Calculated properties

| Formula | Space group | Case | Method | Direction-averaged lattice thermal conductivity at 300 K from the phonon BTE with a machine-learning interatomic potential [W/(m K)] | MLIP-BTE lattice thermal conductivity κL in the best-conducting direction at 300 K [W/(m K)] | Lattice contribution to the thermal conductivity at 300 K, minimized over direction (Boltzmann equation, ML interatomic potential) [W/(m K)] | κph anisotropy ratio (max/min, 300 K, MLFF + BTE) | Average lattice thermal conductivity without isotope scattering at 300 K from the Boltzmann transport equation with a machine-learned interatomic potential [W/(m K)] | Average phonon linewidth as a percentage of frequency at 300 K from a BTE calculation with a machine learning potential (MLP) [%] | lab value |
|---|---|---|---|---|---|---|---|---|---|---|
| monoclinic AlTaO4 | P2/c, No. 13 | temperature: 300 | Boltzmann equation in PET-MAD, on a structure that the potential relaxed and DFT didn't | 11.32 | 14.17 | 7.74 | 1.83 | 11.33 | 1.3 | AlTaO4 (C2/m): thermal conductivity 3.9 W/(m K) (polycrystal, 94.5% dense, 298 K, laser flash with DSC heat capacity) |
| orthorhombic PdPt3S4 | Fmmm, No. 69 | temperature: 300 | Boltzmann equation in PET-MAD, on a structure that the potential relaxed and DFT didn't | 39.75 | 49.01 | 34.06 | 1.44 | 41.56 | 0.3 | - |